## Y3PtAg2 (space group P4/mmm)
HSEsol results
calculated energy gap: 0.00 eV

## B-Ta2O5 (space group C2/c), +2% equibiaxial strain in (100)
r2SCAN results
calculated energy gap: 3.63 eV
lab value: unstrained Ta2O5 (Amm2): band gap = 4.0 eV (powder, diffuse reflectance)